First-principles data

When trilithium vanadate (Li3VO4) [Pmn21, no. 31] is calculated with PET-OMAD-S (machine-learned potential), the average volume per atom is 10.5 Å³ per atom. Measurements on it find a volume of 10.65 Å³/atom (diffraction).
When InGaPAs [P3m1, no. 156] (uniaxial strain ∥ [0001]: +1.5%) is calculated with PET-OMAD-S (machine-learned potential), the average volume per atom is 24.3 Å³ per atom.
When SnGe5Si2 [P3m1, no. 156] (uniaxial strain ∥ [0001]: -1%) is calculated with GGA-PBEsol, the average volume per atom is 23.2 Å³ per atom.
When Na3As-type trisodium antimonide (+0.75% equibiaxial strain in (0001)) is calculated with PBE+D3(BJ), the average volume per atom is 28.3 Å³ per atom. As measured, unstrained Na3Sb (P63/mmc) has a volume of 29.48 Å³/atom (diffraction).